- tetragonal titanium iridium cobalt germanide TiIrCoGe (space group I-4m2): PET-OMat-S (machine-learned potential) B0 209 GPa
- tetragonal ordered Hf0.5Zr0.5N (space group P4/mmm): HSE (remark: doubtful: it includes the strain energy of another functional's geometry) E − E(P63/mmc) 58.93 meV/atom
- cubic IrAsSe (space group P213): DFT-LDA (remark: doubtful: it includes the strain energy of another functional's geometry) ΔEf -0.55 eV/atom
- tetragonal La4Fe2Zn2BC (space group I4/mmm): GGA-PBEsol lowest zone-centre optic mode frequency (negative when imaginary) -76.38 1/cm
- orthorhombic YRh2B2C (space group Fmmm): HSE theoretical VBM–CBM gap 0.00 eV
- rhombohedral magnesium copper zinc oxide MgCu2Zn2O5 (space group R3m): PBEsol+DMFT maximum long-time d-shell magnetic moment in the paramagnetic phase 0.946 Bohr magnetons, maximum short-time (τ = 0) d-shell moment 0.977 Bohr magnetons
- 2H-SnS2 (space group P-3m1), -1.6% biaxial strain parallel to (10-10): HSE06+D3 (remark: without LO-TO splitting) highest-frequency Γ mode without LO–TO splitting 357 1/cm [experiment: unstrained SnS2 (P-3m1): highest zone-centre phonon = 339 cm⁻¹ (single crystal, room-temperature far-infrared reflectivity)]
- NaAg3SiSe4 (space group P-43m): evGW0@r2SCAN theoretical VBM–CBM gap 1.87 eV